First-principles data

At the revPBE level, PdSe (space group P42/mbc) shows a theoretical least direct gap of 0.30 eV.

In experiments on CdIn2O4 (Fd-3m), a = 9.167 Å (spinel). At the r2SCAN+rVV10 level, spinel CdIn2O4 (space group Fd-3m) shows a lattice constant a of 9.172 Å.

Measurements on KIO4 (I41/a) find a volume of 17.49 Å³/atom (diffraction). According to DFT (PBE), KIO4 (space group I41/a) has a volume of 18.7 Å³ per atom.

As measured, CrB2 (P6/mmm) has an ordered moment of 0.5 μB (for Cr, in a cycloidal order, by neutron scattering, on a very thin sample). At the r2SCAN0 level, AlB2-type CrB2 (space group P6/mmm) shows a spin moment of Cr of 2.47 μB.

As measured, AuTeI (P21/c) has a volume of 32.36 Å³/atom (diffraction). At the DFT (r2SCAN) level, AuTeI (space group P21/c, #14) shows a volume of 35.2 Å³ per atom.

As measured, RbBr (Fm-3m) has a band gap of 7.4 eV (rocksalt). According to vdW-DF2, rocksalt RbBr has a theoretical band gap of 3.78 eV.

At the BLYP level, Sr2InNbO6 (space group P21/c) shows an electronic permittivity of 4.71.

In experiments on Pb4Ga4GeS12 (P-421c), a = 12.673, c = 6.128 Å. According to BEEF-vdW, Pb4Ga4GeS12 (space group P-421c, #114) has a lattice constant a of 13.034 Å and a lattice constant c of 6.300 Å.

Measurements on OsTe2 (Pa-3) find a = 6.382 Å (pyrite type). At the PBE+D3 level, OsTe2 (space group Pa-3, #205) shows a lattice constant a of 6.407 Å.

Experimentally, TbPO4 (I41/amd) has a formation enthalpy of -1969 kJ/mol (powder, 298.15 K, oxide-melt solution calorimetry). At the revPBE level, TbPO4 (space group I41/amd, #141) shows an energy of formation of -2.85 eV per atom.

At the HSEsol level, Li3BO3 (space group P21/c, #14) shows an electronic permittivity of 2.51.

At the DFT (LDA) level, LiGdF4 (space group I41/a, #88) shows a volume of 11.7 Å³ per atom.

Measurements on LiBr (Fm-3m) find a bulk modulus of 23.8 GPa (rocksalt, 293 K). At the rVV10 level, rocksalt LiBr shows a bulk modulus of 29 GPa.

According to RPBE, β-Nb3Br8 (remark: it relaxed far from the starting structure) has an energy of formation of -0.90 eV per atom.

At the SCAN level, CuAs2O4 (space group P42/mbc) shows a bulk modulus of 39 GPa.

In experiments on Pb5S2I6 (C2/m), the volume is 35.26 Å³/atom (diffraction). At the revPBE+D3 level, Pb5S2I6 (space group C2/m, #12) shows a volume of 34.8 Å³ per atom.

Experiment gives Ta2NiS5 (Cmcm) a band gap of 0.3 eV (single crystal, 15 K, electronic Raman scattering). According to HSE06+D3, Ta2NiS5 (space group Cmcm, #63) has a theoretical least direct gap of 0.44 eV.

When RhGa (Pm-3m) is measured, the volume is 13.55 Å³/atom (diffraction). At the PBE0 level, B2 RhGa (space group Pm-3m) shows a volume of 13.5 Å³ per atom.

According to PBE0, Na2Ti2Sb2O (space group I4/mmm, #139) has a net moment of 0.29 μB per atom.

When CuGaTe2 (I-42d) is measured, the band gap is 1.24 eV (chalcopyrite, direct). According to r2SCANh, chalcopyrite CuGaTe2 (on the r2SCAN+rVV10 structure) has a theoretical least direct gap of 1.36 eV.

When SrO (Fm-3m) is measured, the highest zone-centre phonon is 224 cm⁻¹. According to revPBE+D3, NaCl-type SrO (remark: without LO-TO splitting) has a top optical phonon of 206 cm⁻¹.

In the lab, InVO4 (Cmcm) shows a bulk modulus of 69 GPa (powder, synchrotron X-ray diffraction in a diamond-anvil cell). According to r2SCANh, CrVO4-type InVO4 has a bulk modulus of 91 GPa.

Experiment gives CuAlSe2 (I-42d) a volume of 21.54 Å³/atom (diffraction). At the RPBE level, chalcopyrite CuAlSe2 (space group I-42d) shows a volume of 23.0 Å³ per atom.

At the vdW-DF2 level, BiVO2(SeO3)2 (space group P21/c, #14) shows an energy of formation of -1.49 eV per atom.

In experiments on Mo2S3 (P21/m), the formation enthalpy is -406.87 kJ/mol, or -0.84338 eV/atom (298 K). At the OFR2 level, Mo2S3 (space group P21/m, #11) shows an energy of formation of -0.80 eV per atom.

At the rVV10 level, D023 HfAl3 (space group I4/mmm, #139) shows a volume of 17.2 Å³ per atom.

In the lab, RbSb (P212121) shows a volume of 42.17 Å³/atom (diffraction). According to vdW-DF-cx, RbSb (space group P212121, #19) has a volume of 41.7 Å³ per atom.

At the vdW-DF2 level, MnIrSn (space group F-43m, #216) shows a spin moment of Mn of 3.66 μB.

According to PBE0, double perovskite Ba2EuSbO6 (remark: of the electrons alone, at long wavelengths) has a refractive index of 1.97 and a birefringence of 0.00655.

According to DFT (PBE), double perovskite Ba2MgWO6 (space group Fm-3m) has an energy of formation of -2.74 eV per atom.

Experiment gives ZnTe (F-43m) a volume of 28.08 Å³/atom (diffraction). According to HSE06+D3, zincblende ZnTe has a volume of 27.6 Å³ per atom.

According to optB86b-vdW, zircon-type YCrO4 has an energy of formation of -2.80 eV per atom.